DFT results

| formula | space group | method | mean atomic volume [Å³/atom] | measured |
|---|---|---|---|---|
| germania | #70 | optB88-vdW | 11.1 | GeO2 (P42/mnm): volume 9.21 Å³/atom (diffraction) |